Simulation summary

Q: What does HSE06 hybrid DFT give for Hf2TiSb (#123)?
A: The calculated energy band gap is 0.00 eV.

Q: What does mBJ give for MgZn2O3 (I-4m2) (-2.25% biaxial strain in the (110) plane)?
A: The calculated energy band gap is 3.25 eV.
In the lab, MgZn2O3 (alloy, P63mc) shows a band gap of 3.99 eV (film, optical transmission).

Task: estimate the DFT (PBEsol) result for ScCu4In (#216) (+1.6% axial strain in the [001] direction).
Answer: calculated energy band gap 0.00 eV

Task: estimate the WC result for LiHfPdAl (#216).
Answer: calculated energy band gap 0.81 eV

Task: estimate the DFT (PBEsol) result for B2NP (#122) (+2% axial strain in the [100] direction).
Answer: calculated energy band gap 2.01 eV

Q: What does HSE06 hybrid DFT give for HgSO4 (#31)?
A: The calculated energy band gap is 3.18 eV.
Experimentally, HgSO4 (Pmn21) has a band gap of 4.13 eV (298 K, UV-Vis-NIR transmittance).

Q: What does vdW-DF-cx give for NaLiSe (#129)?
A: The calculated energy band gap is 2.49 eV.

Task: estimate the HSE06 hybrid DFT result for Ba4Hg2BiAsSb2 (#6).
Answer: calculated energy band gap 0.37 eV